First-principles data

monoclinic VSnS2Se2 (space group Pm, no. 6), free-standing 2D crystal, 1-layer / DFT-LDA (remark: doubtful: it includes the strain energy of another functional's geometry) / formation energy -0.5 eV/atom
RuFe2Ni (space group P4/mmm) / GGA-PBE / volume 12 Å³/atom
Au2SO4 (space group Fddd), sheet, 4 layers / HSE06 hybrid DFT / electron affinity 3.8 eV
orthorhombic TaMo5(010) surface (space group Cmmm, no. 65), 20.2 Å thick / GGA-PBE / work function 4.5 eV
triclinic ordered Sb2Se0.5Te2.5 (space group P1, no. 1) / r²SCAN+D4 / calculated gap between filled and empty levels 0.072 eV
w-BN(10-10) surface (space group P6_3mc, no. 186), 4.4 Å thick / revTPSS / ionization potential 5.8 eV
Ge3Si11 (space group Cm), neutral Ge vacancy (site 1 of 3), 56-atom cell, Ge-rich / PW91 (remark: doubtful: it includes the strain energy of another functional's geometry) / formation energy 3.1 eV
B1 LiH, point defect Mn_Li, site fraction 1/27 / AM05 (remark: doubtful: it includes the strain energy of another functional's geometry) / substitution energy 1.6 eV
cotunnite-type BaH2 / PBE0 / calculated band gap 4.4 eV
alpha-GeSe (space group Pnma), sheet, 4 layers / rev-vdW-DF2 / ionization potential 4.7 eV [lab value: GeSe (orthorhombic layered, Pnma): ionisation energy = 5.48 eV (XPS)]
InAlO3 (space group R3c), (11-20) surface, 7.7 Å film / SevenNet-0 (machine-learned potential) / surface energy 1.0 J/m2
monoclinic InGaAlAs3 (space group Pm, no. 6), neutral point defect Al_Ga (site 1 of 2), 24-atom host supercell, chemical potentials taken from the elemental phases / GGA-PBEsol / formation energy -0.3 eV